{"compound": "Fe2Pd4CuPt", "space_group": "Cmmm", "system": "at 4 GPa", "method": "MACE-MPA-0 (machine-learned potential)", "atomic volume [Å3/atom]": 14.1}
{"compound": "Ba2SeH2", "space_group": "P-3m1", "system": "at 8 GPa", "method": "r2SCAN", "lowest optical phonon frequency at Γ (imaginary shown as negative) [cm⁻¹]": 83.75, "relative permittivity εr (electronic contribution, averaged over directions)": 4.545, "n∞ (orientational average)": 2.132, "refractive index difference ne − no": -0.009}
{"compound": "PbSn2Te3", "space_group": "Immm", "method": "r2SCAN", "remark": "without LO-TO splitting", "highest Γ-point phonon frequency [cm⁻¹]": 108}
{"compound": "MgHgC4N4S4", "space_group": "I-4", "method": "rVV10", "remark": "doubtful: it includes the strain energy of another functional's geometry", "formation energy per atom [eV atom⁻¹]": -0.15}
{"compound": "Ti2PdNiZn2In2", "space_group": "P-4m2", "method": "r2SCAN", "electronic density of states near the Fermi level (within about 0.2 eV) [states/eV per atom]": 0.484}
{"compound": "CuGeF6", "space_group": "P-1", "system": "-1% biaxial strain in the (001) plane", "method": "WC", "largest single-site spin moment (m_max) [μB]": 0.721}
{"compound": "Al2NP", "space_group": "P3m1", "system": "at 4.5 GPa", "method": "r2SCAN", "ΔV/V0 [%]": -3.374}
{"compound": "IrAg2Cu3", "space_group": "P2/m", "method": "TM", "formation energy per atom [eV atom⁻¹]": 0.19}
{"compound": "ZrAuInSn", "space_group": "Pmmm", "method": "HSEsol+SOC", "calculated bandgap energy [eV]": 0.00}
{"compound": "CaAg2", "space_group": "Imma", "system": "+3% biaxial strain in the (010) plane", "method": "r2SCAN", "a [Å]": 4.819, "lattice parameter b [Å]": 7.084, "lattice parameter c [Å]": 8.357, "density [g/cc]": 5.957, "mean nearest-neighbour distance [Å]": 2.945, "shortest Ag nearest-neighbour distance [Å]": 2.805, "expt.": "CaAg2 (Imma): a = 4.68, b = 7.26, c = 8.14 Å (diffraction, on the paper's own axes)"}
{"compound": "Zr2CN4", "space_group": "P-3m1", "method": "MACE-MPA-0 (machine-learned potential)", "lowest optical phonon frequency at Γ (imaginary shown as negative) [cm⁻¹]": 117.1}
{"compound": "InAl3Se4", "space_group": "P6_3mc", "method": "rVV10", "orientationally averaged effective hole mass (harmonic average) [m_0]": 0.308, "Voigt–Reuss–Hill shear modulus [GPa]": 16.39, "aggregate Young's modulus Y (VRH) [GPa]": 41.67, "C11 [GPa]": 80.57, "C12 [GPa]": 24.41}
{"compound": "MnCr7", "space_group": "I4/mmm", "method": "r2SCAN", "remark": "doubtful", "lowest optical phonon frequency at Γ (imaginary shown as negative) [cm⁻¹]": 183.1}
{"compound": "ZnGa2SnAs4", "space_group": "I-42m", "method": "vdW-DF3-opt1", "atomic volume [Å3/atom]": 23.7}
{"compound": "KAuO2", "space_group": "Cmcm", "system": "-1.5% biaxial strain in the (001) plane", "method": "r2SCAN", "atomic volume [Å3/atom]": 18.6, "expt.": "unstrained KAuO2 (Pmmm): volume = 15.75 Å³/atom (diffraction)"}
{"compound": "In2Al2P3Sb", "space_group": "Pmm2", "method": "PBEsol", "remark": "doubtful", "orientationally averaged effective hole mass (harmonic average) [m_0]": 0.314}
{"compound": "PtRh2", "space_group": "P-3m1", "system": "on the lattice of PtPd2", "method": "PBEsol+DMFT", "maximum long-time d-shell magnetic moment in the paramagnetic phase [μB]": 0.202, "largest instantaneous d-shell magnetic moment [μB]": 1.329, "QP mass enhancement": 1.213}
{"compound": "RbIrS2", "space_group": "R-3m", "method": "r2SCAN", "remark": "without LO-TO splitting", "highest Γ-point phonon frequency [cm⁻¹]": 346}
{"compound": "La4N2Te3", "space_group": "C2/c", "method": "HSE06", "calculated bandgap energy [eV]": 1.79}
{"compound": "CaLaFe2C2", "space_group": "Imma", "method": "PET-OMat-S (machine-learned potential)", "maximum phonon frequency at Γ (simulation cell) [cm⁻¹]": 567.0, "mixing energy relative to CaFeC and LaFeC in the P4/nmm structure [meV/atom]": 6.125}
{"compound": "Y2PtZn", "space_group": "P4/mmm", "method": "HSE06", "remark": "without LO-TO splitting", "highest Γ-point phonon frequency [cm⁻¹]": 180}
{"compound": "Ir5Pt3", "space_group": "P4/mmm", "system": "on the lattice of Ir5Rh3", "method": "HSE06", "calculated bandgap energy [eV]": 0.00}
{"compound": "Ti3MoGe2", "space_group": "P4/mmm", "method": "PBEsol", "atomic volume [Å3/atom]": 15.4}
{"compound": "AlB2", "space_group": "P6/mmm", "method": "PBEsol", "electronic density of states near the Fermi level (within about 0.4 eV) [states/eV per atom]": 0.125, "Drude plasma energy ħω_p averaged over directions [eV]": 9.097, "ħω_p,ab [eV]": 8.428, "unscreened plasma frequency along c [eV]": 10.30, "(ρλ)_avg over directions [10⁻¹⁶ Ω m²]": 8.900, "ab-plane ρ × λ [10⁻¹⁶ Ω m²]": 10.65}
{"compound": "SrBiSe3", "space_group": "C2/m", "method": "HSE06", "lowest optical phonon frequency at Γ (imaginary shown as negative) [cm⁻¹]": 43.79}
{"compound": "CdZn4Se2Te3", "space_group": "R3m", "method": "HSE06", "calculated bandgap energy [eV]": 1.51}
{"compound": "AcCuTeO6", "space_group": "P312", "method": "mBEEF", "net magnetic moment μ [μ_B/atom]": 0.22}
{"compound": "Mg2HfTiO6", "space_group": "R3", "system": "-0.75% uniaxial strain along [0001]", "method": "PBEsol", "static relative permittivity": 21.9}
{"compound": "CaPdCu2", "space_group": "R3m", "method": "PBEsol", "remark": "without LO-TO splitting", "highest Γ-point phonon frequency [cm⁻¹]": 243}
{"compound": "SrAl2C2", "space_group": "P-3m1", "system": "-0.5% biaxial strain in the (0001) plane", "method": "PET-OMat-S (machine-learned potential)", "E(ε) − E(0) [meV/atom]": 0.660, "average in-plane stress (tensile positive) [GPa]": -1.491}
{"compound": "Hf2CS", "space_group": "R-3m", "method": "SevenNet-l3i5 (machine-learned potential)", "remark": "without LO-TO splitting", "highest Γ-point phonon frequency [cm⁻¹]": 634}
{"compound": "HgZn4STe4", "space_group": "R3m", "system": "-0.5% uniaxial strain along [1-100]", "method": "HSE06", "calculated Eg^dir [eV]": 0.675, "E(ε) − E(0) [meV/atom]": 0.124, "longitudinal stress in uniaxial tension (+) or compression (−) [GPa]": -0.282}